Calculated properties

Calculations on monoclinic Al3AsS3 (#8) with MS2 (remark: doubtful) yield an average electron effective mass of 0.41 m0.

With PET-MAD-S 1.6 (machine-learned potential), we obtain for cubic bismuth monotelluride (#216) an enthalpy of formation of 0.31 eV/atom. Experiment gives BiTe (P-3m1) a formation enthalpy of -34 kJ/mol, or -0.1762 eV/atom (298 K, EMF of concentration cells).

With r²SCAN, we obtain for monoclinic MnCd2Bi3S6 (#12) (remark: not the ground state) a total magnetic moment per atom of 0.25 Bohr magnetons per atom.

Calculations on monoclinic Cd3SnTe3S (#8) with PBEsol yield a hole conductivity effective mass (directional harmonic mean) of 0.365 m0.

Calculations on chalcopyrite-type zinc silicon diphosphide (+1.6% biaxial strain in the (001) plane, other dimensions held) with mBJ yield an average electron effective mass of 0.40 m0. Measurements on unstrained ZnSiP2 (I-42d) find an electron mass of 0.11 m_e.

Calculations on CO2 (P42/mnm) with SevenNet-l3i5+D3(BJ) (machine-learned potential) yield a volume of 14.3 Å³/atom. In experiments on CO2 (Pa-3), the volume is 14.82 Å³/atom (150 K, diffraction).

Calculations on AsP3 (R3m) (-2.25% biaxial strain in the (0001) plane, other dimensions held) with rev-vdW-DF2 yield a R(589 nm) of 42.87 %, an index of refraction at 589 nm of 4.412, an optical extinction coefficient at a wavelength of 589 nm of 1.265, an index of refraction at 193 nm of 1.178 and an optical extinction coefficient at a wavelength of 193 nm of 2.702.

With rVV10, we obtain for MgSn3O4 (I4mm) (remark: doubtful) a hole conductivity effective mass (directional harmonic mean) of 3.332 m0.

Calculations on CoAg (R-3m) with LDA yield an orbital moment of the most magnetic element of 0.094 μ_B.

Calculations on Pr2Fe2O3Se2 (I4/mmm) (-1.5% biaxial strain in the (001) plane) with r²SCAN yield a DOS near E_F (about ±0.2 eV) of 0.405 states/eV per atom, a DOS spin polarization near E_F of -15.89 %, a maximum atom-resolved spin moment of 3.515 μ_B, a total energy per atom referenced to zero strain of 5.004 meV per atom and an average of the two in-plane principal stresses (tension taken as positive) of -3.143 GPa.

Calculations on tetragonal LaBiTe (#129) with PET-OMat-S (machine-learned potential) (remark: without LO-TO splitting) yield an ω_max(Γ) of 118 cm-1.

Calculations on VRh (Cmmm) (-1.5% uniaxial strain along [010]) with LDA yield a DOS near E_F (about ±0.2 eV) of 0.839 states/eV per atom and an average electron speed at the Fermi level of 2.639 10⁵ m/s.

With CHGNet 0.3.0 (machine-learned potential), we obtain for monoclinic Gd3SbO3 (#12) (at 5 GPa) (remark: not the ground state) a volume of 18.6 Å³/atom. In the lab, Gd3SbO3 (C2/m) at ambient pressure shows a volume of 19.30 Å³/atom (293 K, diffraction).

With MACE-MPA-0 (machine-learned potential), we obtain for HgAs2 (Pna21) an enthalpy of formation of 0.07 eV/atom.

Calculations on tetragonal CaReSb2 (#129) with PET-OMat-S (machine-learned potential) yield a lowest optical phonon frequency at Γ (imaginary shown as negative) of -70.94 cm-1.

Calculations on hexagonal HfTiP (#189) (+1% uniaxial strain along [11-20]) with LAK yield a DOS near E_F (about ±0.2 eV) of 0.836 states/eV per atom, a total energy per atom referenced to zero strain of 1.308 meV per atom and a uniaxial stress (tension positive) of 2.289 GPa.

Calculations on brookite TiO2 (Pbca) (+5.4% shear strain between [001] and [100]) with r²SCAN yield a hole conductivity effective mass (directional harmonic mean) of 1.547 m0, a total energy per atom referenced to zero strain of 10.79 meV per atom and a stress in shear of 5.922 GPa. When unstrained TiO2 (anatase, I41/amd) is measured, the hole mass is 0.8 m_e (298 K).

Calculations on orthorhombic LuNiGa2 (#63) with PBEsol yield a volume of 16.0 Å³/atom.

With LDA, we obtain for AuZn5 (F-43m) a R(589 nm) of 78.16 %, an index of refraction at 589 nm of 2.701, an index of refraction at 193 nm of 0.635 and an optical extinction coefficient at a wavelength of 193 nm of 1.808.

With LDA (VWN), we obtain for rhombohedral Mg2AuCu3 (#166) a DOS near E_F (about ±0.2 eV) of 0.430 states/eV per atom.

With PBEsol, we obtain for rhombohedral BaCu4As2 (#166) (+0.8% biaxial strain in the (0001) plane) a DOS near E_F (about ±0.2 eV) of 0.259 states/eV per atom, a total energy per atom referenced to zero strain of 1.191 meV per atom and an average of the two in-plane principal stresses (tension taken as positive) of 1.529 GPa.

With MACE-MPA-0 (machine-learned potential), we obtain for rhombohedral SnGeSeTe (#160) (+1% biaxial strain in the (10-10) plane) a volume of 28.9 Å³/atom.

Calculations on PdAs2F12 (P-1) with MS-PBEl yield a calculated bandgap energy of 0.95 eV.

Calculations on monoclinic TiWAl6 (#12) with WC yield a DOS near E_F (about ±0.2 eV) of 0.238 states/eV per atom.

Calculations on monoclinic Al8PAs3Sb4 (#5) (+1.5% uniaxial strain along [010]) with r²SCAN yield a maximum first-shell bond length around antimony of 2.678 Å and a mean transverse strain ε_trans of -0.469 %.

With RPA@r²SCAN, we obtain for trigonal Ni3Zn2Sn (#164) (remark: doubtful: it includes the strain energy of another functional's geometry) an enthalpy of formation of -0.22 eV/atom.

Calculations on a nanosheet of GeBiSbTe4 (+3.6% biaxial strain in its plane) with HLE17 (remark: doubtful) yield an ionization energy of 6.65 eV.

With PBEsol, we obtain for orthorhombic ZrCrSb (#62) (-0.8% uniaxial strain along [010]) a calculated bandgap energy of 0.00 eV.

With Hartree-Fock, we obtain for monoclinic Sr2Ca2MgCdP4 (#8) (+2% uniaxial strain along [100]) a calculated bandgap energy of 7.19 eV.

With PBEsol, we obtain for TiAlTa2O8 (I-4) a calculated bandgap energy of 0.00 eV.

Calculations on monoclinic In3GaTeSe3 (#8) with rev-vdW-DF2 yield a relative energy taking the Pm atomic ordering with 39% unlike-species pairs as zero of 1.805 meV per atom.

Calculations on ζ-diniobium pentoxide with evGW0@r²SCAN yield a calculated smallest valence-to-conduction band gap at the same k-point of 4.378 eV. Measurements on Nb2O5 (orthorhombic T-phase, Pbam) find a band gap of 3.42 eV (powder, UV-vis spectroscopy).